Simulation summary

| crystal | space group | case | theory | computed Eg [eV] | expt. |
|---|---|---|---|---|---|
| corundum-type Ti2O3 | R-3c | -0.5% biaxial strain in the (10-10) plane | GFN1-xTB (tight binding) | 0.00 | unstrained Ti2O3 (corundum, R-3c): band gap 0.2 eV (298 K) |
| Rb2Pb2H5Br | P4/mmm | - | DFT (LDA) | 0.00 | - |
| Hf8C5 | R-3m | at the lattice parameters of Ti8C5 | AM05 | 0.00 | - |
| SnO2 | Pbcn | at the lattice parameters of TiO2 | DFT-PBEsol | 2.42 | SnO2 (Pbcn): band gap 3.74 eV (film, optical transmission) |